HSEsol predicts that orthoferrite FeYbO3 (space group Pnma, #62) has an average volume per atom of 10.7 A^3/atom. In the lab, it shows a volume of 11.01 Å³/atom (diffraction).

revPBE gives BeSO4 (space group I-4, #82) an average volume per atom of 12.8 A^3/atom. In experiments on it, the volume is 11.59 Å³/atom (diffraction).

B3LYP predicts that goslarite (ZnSO4·7H2O) has an average volume per atom of 9.3 A^3/atom.

LAK gives L21 SnMnCo2 an average volume per atom of 14.2 A^3/atom. In the lab, it shows a volume of 13.57 Å³/atom (diffraction).

LAK gives SnCs2P2Se6 (space group P21/c, #14) (remark: it relaxed far from the starting structure) an average volume per atom of 35.2 A^3/atom. Experiment gives it a volume of 32.97 Å³/atom (293 K, diffraction).

DFT (PBE) gives YNaTe4O10 (space group P42/nbc, #133) an average volume per atom of 17.7 A^3/atom. When it is measured, the volume is 16.82 Å³/atom (298 K, diffraction).

HSE06 hybrid DFT gives CuLa3O2S3 (space group Pnma, #62) an average volume per atom of 19.3 A^3/atom. Experiment gives CuLa3O2S3 (Pnma) a volume of 19.20 Å³/atom (diffraction).

r2SCANh predicts that rock-salt VN has an average volume per atom of 9.1 A^3/atom. As measured, it has a volume of 8.77 Å³/atom (diffraction).

revPBE predicts that C15 Cr2Zr (space group Fd-3m, #227) has an average volume per atom of 15.4 A^3/atom. In the lab, it shows a volume of 15.65 Å³/atom (diffraction).

DFT (PBEsol) predicts that InBa3S4Cl (space group I4/mcm, #140) has an average volume per atom of 27.1 A^3/atom. When it is measured, the volume is 27.93 Å³/atom (296 K, diffraction).

MS2 predicts that InTi2C MAX phase has an average volume per atom of 14.8 A^3/atom.

RPBE predicts that rutile FeF2 (space group P42/mnm) has an average volume per atom of 13.2 A^3/atom. As measured, it has a volume of 12.17 Å³/atom (diffraction).

DFT (PBEsol) predicts that 1T-FeI2 has an average volume per atom of 29.5 A^3/atom.

optB86b-vdW gives Bi4Si3O12 (space group I-43d, #220) an average volume per atom of 14.4 A^3/atom. Measurements on Bi4Si3O12 (I-43d) find a volume of 14.28 Å³/atom (diffraction).

rev-vdW-DF2 predicts that T′-phase CuNd2O4 has an average volume per atom of 13.7 A^3/atom. In the lab, it shows a volume of 13.45 Å³/atom (20 K, diffraction).

PBE0 gives eta-Ni2Ti4O an average volume per atom of 12.8 A^3/atom. In the lab, it shows a volume of 12.98 Å³/atom (diffraction).